DFT results

PET-OMat-S (machine-learned potential) run on GaBaGeH (No. 156) (remark: without LO-TO splitting) finished: maximum zone-center phonon frequency (no LO-TO splitting) = 1137 cm^-1
PET-OMat-S+D3(BJ) (machine-learned potential) run on Ge3SiO8 (No. 71), -3.6% uniaxial strain along [100] finished: E(ε) − E(0) = 17.89 meV per atom, uniaxial stress σ (positive in tension) = -17.81 GPa
DFT-PBEsol run on GaAl3S4 (No. 97), at 3 GPa finished: average volume per atom = 18.4 Å3/atom
vdW-DF-cx run on Zn5Mg2O7 (No. 160) finished: electron band mass = 0.21 mₑ
DFT (LDA) run on Co3HfB2 (No. 191) (remark: doubtful: it includes the strain energy of another functional's geometry) finished: E_f = -0.67 eV per atom
MACE-MPA-0 (machine-learned potential) run on PtPd2 (I4/mmm), on the lattice of PtNi2 finished: lowest optical-branch frequency at the BZ center (negative for an imaginary mode) = 177.3 cm^-1
DFT-r2SCAN run on ZrTiV2Co4Si4 (Pm), +1% biaxial strain in the (001) plane finished: calculated band-gap energy = 0.00 eV
DFT-HSE06 run on Ti2ZrBa3O9 (No. 25), at 6 GPa finished: calculated smallest valence-to-conduction band gap at the same k-point = 3.937 eV
HSE06@PBE run on Mg2ZnO3 (P-3m1), +2.4% biaxial strain in the (0001) plane finished: calculated band-gap energy = 5.03 eV
PBE+D3 run on Ga4PBi2Sb (No. 121), at 2 GPa finished: average volume per atom = 27.3 Å3/atom
DFT-PBEsol run on AlGaInN3 (No. 8), +3% biaxial strain in the (001) plane, other dimensions held finished: average nearest-neighbor distance = 1.978 Å, shortest center-to-vertex distance in the N coordination polyhedron = 1.907 Å, first-shell N bond distance (max.) = 2.197 Å
PET-OMAD-S (machine-learned potential) run on Sc3LaN4 (No. 65), on the lattice of YSc3N4 finished: VRH shear modulus G = 116.9 GPa, modulus of elasticity (Hill average) = 298.5 GPa, ν (Hill average) = 0.276, aggregate compressional wave velocity V_P = 8.125 km/s, aggregate shear-wave velocity V_S = 4.516 km/s, θ_D^el = 655.1 K
PW91 run on BiSbSeTe2, 2D form, +1.5% uniaxial strain in its plane, at right angles to a shortest lattice vector finished: calculated smallest valence-to-conduction band gap at the same k-point = 0.964 eV
DFT-PBEsol run on AlGa2ScO6 (No. 8) finished: Sc-site bond length averaged over the 6 nearest neighbours = 2.096 Å
DFT-PBEsol run on BiSrTe2F, 2D form (remark: doubtful) finished: harmonic mean of the directional hole effective masses = 0.117 mₑ
LAK run on TaLaBa2O6 (No. 12), +2% biaxial strain in the (001) plane, other dimensions held finished: calculated smallest valence-to-conduction band gap at the same k-point = 4.346 eV
MACE-MPA-0 (machine-learned potential) run on Cu3Au5 (I4/mmm) (remark: without LO-TO splitting) finished: maximum zone-center phonon frequency (no LO-TO splitting) = 183 cm^-1
PET-MAD-S 1.6 (machine-learned potential) run on Sc2LaS4Cl (No. 123) finished: VRH shear modulus G = 16.43 GPa, modulus of elasticity (Hill average) = 44.93 GPa, C11 = 89.36 GPa, C12 = 60.74 GPa, C13 = 34.86 GPa, C33 = 77.26 GPa
WC run on Ruddlesden–Popper Ti3La2Na2O10, at 4 GPa (remark: doubtful) finished: harmonic mean of the directional hole effective masses = 1.512 mₑ
DFT-PBEsol run on BaMgOS (Cmcm) finished: harmonic mean of the directional hole effective masses = 0.748 mₑ, VRH shear modulus G = 35.19 GPa, modulus of elasticity (Hill average) = 88.24 GPa, ν (Hill average) = 0.254, aggregate compressional wave velocity V_P = 4.931 km/s
DFT (LDA) run on PdCo2Fe3 (No. 123) (remark: doubtful: it includes the strain energy of another functional's geometry) finished: E_f = 0.08 eV per atom
DFT-PBEsol run on hafnium oxide (No. 87) finished: VRH shear modulus G = 46.02 GPa, modulus of elasticity (Hill average) = 121.1 GPa, C11 = 173.5 GPa, C12 = 115.8 GPa, C13 = 47.88 GPa, C33 = 217.9 GPa; vs observed: HfO2 (P21/c): shear modulus 109.2 GPa (powder, sonic resonance at room temperature); HfO2 (monoclinic, P21/c): Young's modulus 240 GPa (298 K)
DFT-PBE run on strontium chromium rhenium oxide (No. 225) (remark: doubtful) finished: net magnetic moment μ = 0.10 μB per atom; vs observed: Sr2CrReO6 (Fm-3m): saturation moment per atom 0.129 μB (film, magnetometry)
WC run on strontium subnitride (No. 166), +0.8% uniaxial strain along [0001] finished: average volume per atom = 28.1 Å3/atom